DFT results

formula  space group  case  functional  remark  result  experiment
Co2CrGaO6  R3  -0.8% biaxial strain in the (0001) plane  HSE  -  calculated E_gap 2.81 eV  -
HfO6TaY  P-31c  -  HSE  -  calculated E_gap 5.77 eV  -
CuO6V2  Amm2  -  r²SCAN  doubtful  harmonic average of the effective mass of holes over crystal directions 3.756 m₀  -
LuS2Sc  P-3m1  -  GGA-PBEsol  -  density of states within about 0.4 eV of the Fermi energy 0.351 states/eV per atom  -
ClNO  Pnma  at 2 GPa  r²SCANh  doubtful: the step to a band edge, which was taken from another method's bands, may not hold here  calculated E_gap 2.61 eV  -
AuCu3-type Al3Pu  -  +1.5% biaxial strain in the (001) plane  HSE  -  density of states within about 0.4 eV of the Fermi energy 0.542 states/eV per atom  -
Co2CrGe  P4/mmm  -  WC  doubtful: it includes the strain energy of another functional's geometry  enthalpy of formation -0.07 eV atom⁻¹  -
GaP2Zr6  P-62m  +3% biaxial strain in the (0001) plane  LDA  -  density of states within about 0.2 eV of the Fermi energy 0.376 states/eV per atom  -
Au2Co2CuSb  P-6m2  -  SevenNet-l3i5 (machine-learned potential)  without LO-TO splitting  highest phonon wavenumber at q = 0 (without LO–TO splitting) 201 cm-1  -
Au2Ga2Mg2Sc  R-3m  -  HSE  -  density of states within about 0.2 eV of the Fermi energy 0.248 states/eV per atom  -
CoRh2Se6  C2/m  -  r²SCAN  doubtful: it includes the strain energy of another functional's geometry  enthalpy of formation -0.43 eV atom⁻¹  -
O2Sn  Fd-3m  -  GGA-PBEsol  -  enthalpy of formation -1.49 eV atom⁻¹  O2Sn (rutile, P42/mnm): formation enthalpy = -138.8 kcal/mol
Ag2Ge3HgYb3  Cm  -  GGA-PBEsol  -  E − E(Amm2 ordering) 3.011 meV/atom  -
S2Se2V5  C2/m  -  HSE12s  -  density of states within about 0.2 eV of the Fermi energy 0.385 states/eV per atom  -
MgO3Si post-perovskite  Cmcm  +1.2% uniaxial strain along [100]  HSE  -  calculated smallest direct gap 6.915 eV; E(ε) − E(0) 2.076 meV/atom; uniaxial stress σ (positive in tension) 7.143 GPa  unstrained MgO3Si (enstatite, Pbca): band gap = 8.8 eV (300 K, normal-incidence specular reflectance)
CaCu2Se2  P-3m1  -  HSE  -  enthalpy of formation -1.04 eV atom⁻¹  -
TlSbF6  R-3  -  PET-MAD-S 1.6 (machine-learned potential)  without LO-TO splitting  highest phonon wavenumber at q = 0 (without LO–TO splitting) 627 cm-1  -
Ba4CdO5  I4/m  -  GGA-PBEsol  -  conduction-band effective mass 0.39 m₀  -
pyrochlore La2O7Sn2  -  -1% uniaxial strain along [001]  revTPSS  -  conduction-band effective mass 0.33 m₀  -
CuLuP2  P4/nmm  -  HSE  -  cell volume per atom 16.1 Å³ per atom  -
GaInP2  P3m1  -0.75% biaxial strain in the (0001) plane  r²SCAN  -  conduction-band effective mass 0.12 m₀  GaInP2 (alloy, F-43m): electron mass = 0.092 m_e (film, optically detected cyclotron resonance)
AsIn4PSb2  I-42m  -  r²SCAN  -  theoretical density 5.422 g/cm3; mean distance to the closest neighbouring atom 2.682 Å; cell parameter a 6.287 Å; c lattice constant 25.06 Å  -
Ga2OSr6  Fm-3m  -  r²SCAN  -  cell volume per atom 32.1 Å³ per atom  -
H4PdSr2  I4/mmm  on the lattice of Ca2PdH4  GW (G0W0@r²SCAN)  -  calculated E_gap 1.32 eV  -